DFT results

In experiments on Zr (P63/mmc), the work function is 4.05 eV (photoelectric measurement). r2SCAN gives the (20-23) face of alpha-zirconium a workfunction of 3.56 eV.
r2SCAN gives the (111) face of Ba2YIrO6 (space group Fm-3m) a workfunction of 1.59 eV.